First-principles data

GaBiO₃ (P4mm); HSE06; calculated band gap 2.96 eV
TlHg₅K₉Te₅ (I-4); HSE06; calculated band gap 1.95 eV
CsCl-type CsI; r²SCAN+rVV10; crystallographic density Dx 4.62 g/cm^3; decomposition energy (negative if stable) -305 meV per atom; cohesive energy of the solid 2.92 eV atom⁻¹ [experiment: density 4.5 g/cm³ (Na-activated phosphor), cohesive energy 124.7 kcal/mol]
Ni₃Sr₂ (R-3m); r2SCAN; shear elastic modulus 17 GPa; Young's modulus (Y) 45 GPa
ordered Hf₁.₅Zr₂.₅N (Ibam); r2SCAN; E_f -0.73 eV atom⁻¹
Ru₃Co (P6₃/mmc); r2SCAN; incompressibility 288 GPa
Na3HI2 (C2/c); r²SCAN+rVV10; crystallographic density Dx 3.30 g/cm^3; decomposition energy (negative if stable) 29 meV per atom; cohesive energy of the solid 2.49 eV atom⁻¹
SnMgK₂O₄ (I-4); HSE06; mean atomic volume 17.1 Å³/atom
vacancy-ordered double perovskite Cs₂TeCl₆; HSE06; calculated smallest direct gap 3.59 eV; calculated SOC-corrected band gap 3.26 eV [experiment: optical gap 2.51 eV (powder, optical absorption edge)]
Au₂SiSe₃ (Cc); PBEsol; E_f -0.14 eV atom⁻¹
Si₂S₃ (R-3); HSE06; calculated band gap 3.27 eV
Ga₁₁In₁₂Si₂P₂₃ (Pm); r2SCAN; shear elastic modulus 43 GPa; Young's modulus (Y) 108 GPa